CeNiSn (Pnma): theory against experiment

Volume
- calculated, PBEsol: 20.33 Å³/atom
- calculated, MACE-MPA-0 (machine-learned potential): 21.42 Å³/atom
- calculated, PBE: 21.5 Å³/atom
- calculated, r2SCAN: 21.62 Å³/atom
- expt.: 21.77 Å³/atom (diffraction)